Calculated properties

Compound; Symmetry; Method; Calculated E_g [eV]; observed
trigonal MnO6Sb2; P-31m; r2SCAN+U; 2.06; MnO6Sb2 (P321): band gap = 1.78 eV (nanostructure, photoacoustic spectroscopy)
triclinic CrP4Si4; P1; HSE06; 0.00; -
tetragonal Fe2TaV; P4/mmm; r2SCAN; 0.00; -
monoclinic AgS12Ti6; C2/m; r2SCAN; 0.00; -
trigonal AgBr8Co2Cs3; P-3m1; r2SCAN+U+rVV10; 2.57; -
rhombohedral Ca13F43Sc6; R3; HSE06; 0.46; -
monoclinic Ba2CoO6Ru; C2/m; HSE06; 2.29; -
tetragonal CCaFe; P4/nmm; HSE06; 0.00; -